Simulation summary

Q: What does HSE06 hybrid DFT give for trigonal SnSi6C (P3m1) (at 15 gigapascals) (remark: without LO-TO splitting)?
A: The highest optical phonon frequency at Γ is 670 cm^-1.

Q: What does r2SCAN meta-GGA give for tetragonal ordered GaP0.2As0.8 (I-4m2) ((001) in-plane biaxial strain of +0.8%)?
A: The calculated smallest direct gap is 1.086 eV.
Measurements on unstrained GaP0.2As0.8 (alloy, F-43m) find a band gap of 1.62 eV (300 K).

Q: What does LAK give for cubic NiPt7 (Fm-3m)?
A: The electronic density of states near the Fermi level (within about 0.2 eV) is 1.040 states/eV per atom, the spin polarization P close to the Fermi level is -51.60 % and the largest local magnetic moment (spin contribution) is 1.194 μ_B.

Task: estimate the r2SCAN+SOC result for orthorhombic AuRb2F (Cmcm).
Answer: ΔHf -1.5 eV atom⁻¹

Task: estimate the DFT-LDA result for cubic TaGaBa2O6 (Fm-3m).
Answer: me* 1.05 m0

Task: estimate the r2SCAN meta-GGA result for Ru5Al (P-6m2).
Answer: volume per atom 14 A^3/atom

Q: What does RPA@r2SCAN give for TiNbAl (Imm2)?
A: The ΔHf is -0.2 eV atom⁻¹.

Q: What does DFT (PBEsol) give for tetragonal GaCaBa (I4mm) (remark: without LO-TO splitting)?
A: The highest optical phonon frequency at Γ is 149 cm^-1.

Task: estimate the HSE06 hybrid DFT result for monoclinic Au3Pt (C2/m).
Answer: volume per atom 17 A^3/atom

Q: What does HSE06+D3 give for C3IN (P21/m)?
A: The calculated energy gap is 4.3 eV.

Task: estimate the r2SCAN meta-GGA result for rhombohedral ordered BaGa0.5Al0.5 (R3m) ((0001) in-plane biaxial strain of +3%).
Answer: strain component in the direction normal to (0001) -0.531 %

Task: estimate the r2SCAN meta-GGA result for Y2RuNiZn (Imm2) (+2% biaxial strain in the (001) plane).
Answer: lowest zone-centre optic mode frequency (negative when imaginary) 82.40 cm^-1

Task: estimate the PET-OMat-S (machine-learned potential) result for monoclinic ordered In0.2Ga0.4Al0.4Sb (Cm).
Answer: isotropic shear modulus μ (Hill approximation) 24.83 GPa, E_VRH 62.57 GPa, Poisson's ratio νH in the Hill approximation 0.260, estimated Vickers hardness (empirical correlation) 3.749 GPa, polycrystalline longitudinal elastic wave velocity vl 3.969 km s⁻¹ and polycrystalline transverse sound velocity 2.260 km s⁻¹

Task: estimate the r2SCAN meta-GGA result for tetragonal lithium azide (I4/mcm).
Answer: volume per atom 11 A^3/atom

Task: estimate the LAK result for rhombohedral Ag3Rb2FrAs2 (R-3m).
Answer: volume per atom 33 A^3/atom

Q: What does HSE06 hybrid DFT give for LaPdIn2Si (Imm2)?
A: The volume per atom is 22 A^3/atom.